Simulation summary

Calculations on tetragonal KNaMo$_2$O$_6$ (space group P4/mmm) with the RPA on the volume (on PBEsol's orbitals) yield a V$_0$ (RPA) of 11.90 Å³/atom. Calculations on GaP with DFT-HSE06 yield a calculated minimum direct band gap of 2.79 eV. As measured, it has a smallest direct gap of 2.78 eV (zincblende, 300 K, at zone centre). With r2SCAN+rVV10, we obtain for monoclinic ZrAs$_2$O$_5$ (space group P2/c) a theoretical density of 4.77 g/cm3, an energy relative to competing phases of 64 meV/atom and an E$_{coh}$ per atom of 5.47 eV/atom. Calculations on tetragonal Ti$_3$AuSb$_5$ (space group P4/mmm) with r2SCAN+rVV10 yield a theoretical density of 7.84 g/cm3, an energy relative to competing phases of 292 meV/atom, an E$_{coh}$ per atom of 3.78 eV/atom and a DOS at the Fermi level of 0.54 per eV per atom. Calculations on K<sub>5</sub>RbSi<sub>6</sub>B<sub>18</sub> (space group Cm) with DFT-r2SCAN yield a net spin moment of 0.0 μ_B/atom. Calculations on rhombohedral Bi$_2$NiTcO$_6$ (space group R3) with r2SCAN+rVV10 yield a ΔH$_f$ of -1.4 eV/atom. With DFT-HSE06, we obtain for monoclinic Ba$_8$Mn$_8$O$_{21}$ (space group C2) a HSE06 mean altermagnetic band splitting of 0.036 eV. Calculations on trigonal In$_2$SbTe$_2$ (space group P$\bar{3}$m1) with r2SCAN+rVV10 yield a net spin moment of 0.0 μ_B/atom. With DFT-r2SCAN, we obtain for orthorhombic YScMnNiIr (space group Pmmm) a net spin moment of 0.0 μ_B/atom. With r2SCAN+rVV10, we obtain for triclinic Sc$_4$Ge$_4$NO$_2$F$_{27}$ (space group P1) a bulk modulus K of 60 GPa. Calculations on orthorhombic LiPN$_2$ (space group Pca2$_1$) with DFT-r2SCAN yield a theoretical density of 2.95 g/cm3, an energy relative to competing phases of -212 meV/atom and an E$_{coh}$ per atom of 4.60 eV/atom. Calculations on the (01-12) surface of ZrTi3Mn6Co2 (space group P3m1) with DFT-r2SCAN yield a surface formation energy of 2.2 J/m^2. Calculations on monoclinic NaCu(SO$_4$)F (space group C2/c) (element: Na) with DFT-r2SCAN yield an average binding energy per Na atom of 4.96 eV, an average voltage for complete sodium deintercalation of 4.96 V, a volume change upon sodium uptake relative to the sodium-free structure of 15.8 %, a decomposition energy after full sodium extraction (negative if stable) of 61 meV/atom and a specific energy as a positive electrode material in sodium cells of 659 Wh/kg. With r2SCAN+rVV10, we obtain for Y2GaP3 (space group R3m) a ΔH$_f$ of -1.2 eV/atom. Calculations on orthorhombic FeTa$_3$N$_6$ (space group Amm2) with DFT-r2SCAN yield a theoretical density of 9.83 g/cm3, an energy relative to competing phases of 268 meV/atom and an E$_{coh}$ per atom of 6.51 eV/atom. Calculations on orthorhombic GaSnNO$_4$ (space group Pmn2$_1$) with r2SCAN+rVV10 yield a calculated minimum direct band gap of 1.79 eV. Calculations on monoclinic CuSe (space group P2$_1$/c) with r2SCAN+rVV10 yield a ΔH$_f$ of -0.1 eV/atom. Experimentally, CuSe (P63/mmc) has a formation enthalpy of -39.5 kJ/mol (298 K). With r2SCAN+U, we obtain for the (103) facet of tetragonal Ni$_2$CrO$_5$ (space group I4$_1$/amd) a surface formation energy of 0.8 J/m^2. With DFT-HSE06, we obtain for monoclinic Li$_8$Mn$_3$Ge$_4$O$_{15}$ (space group Cm) a calculated band-gap energy of 2.7 eV. Calculations on NiAs-type RhBi (space group P6$_3$/mmc) with DFT-r2SCAN yield a ΔH$_f$ of -0.2 eV/atom. Calculations on triclinic Bi$_2$NiO$_5$ (space group P$\bar{1}$) with r2SCAN+U+rVV10 yield a calculated band-gap energy of 0.3 eV. Calculations on trigonal MgTi$_3$Se$_6$ (space group P$\bar{3}$1m) with r2SCAN+rVV10 (remark: the magnetic order is undecided) yield a maximum local moment m$_{max}$ of 0.58 Bohr magnetons, a μ$_{0M}$ of 0.11 T, an unsigned degree of spin polarisation at E$_F$ of 86 % and an energy change from FM to the most stable non-FM ordering of 1.3 meV per magnetic atom. With DFT-HSE06, we obtain for monoclinic PbCu$_2$O$_2$ (space group C2/c) a calculated band-gap energy of 1.6 eV. In experiments on it, the band gap is 1.7 eV (powder, optical measurement). With r2SCAN+rVV10, we obtain for the (100) surface of K5AgO2S (space group P4/mmm) a VBM depth below vacuum of 2.9 eV.